Calculated properties

Calculations on Zr4N (Cmce, No. 64) with DFT-PBEsol yield a B0 of 118 GPa.
With DFT-PBEsol, we obtain for Sc31CrAg32 (Im-3m) a B0 of 93 GPa.
With DFT (r2SCAN), we obtain for cubic perovskite strontium metasilicate a B0 of 229 GPa. Experimentally, SrSiO3 (Pm-3m) has a bulk modulus of 211 GPa (diamond-anvil cell P-V data).
With r²SCAN+rVV10, we obtain for Hf2B3 (R-3m, No. 166) a B0 of 223 GPa.
Calculations on YbB12 (ytterbium dodecaboride) (Fm-3m, No. 225) with DFT (LDA) yield a B0 of 227 GPa. Experiment gives it a bulk modulus of 201.5 GPa (single crystal, 0 K, ultrasonic pulse-echo).
With DFT (r2SCAN), we obtain for keithconnite (Pd20Te7) a B0 of 124 GPa.
Calculations on Bi2MgTiO6 (R3) with r²SCAN+rVV10 yield a B0 of 109 GPa.
With r²SCAN+rVV10, we obtain for RhSbSe (P213) a B0 of 128 GPa.
With DFT (r2SCAN), we obtain for Ca2OsAl3 (P63/mmc, No. 194) a B0 of 80 GPa.
With DFT (r2SCAN), we obtain for Zr2NiGe (P21/m, No. 11) a B0 of 140 GPa.
With DFT (r2SCAN), we obtain for Zr5OsIr2 (Amm2) a B0 of 167 GPa.
With DFT (r2SCAN), we obtain for Sr7Mn4AlSb4O24 (P1) a B0 of 138 GPa.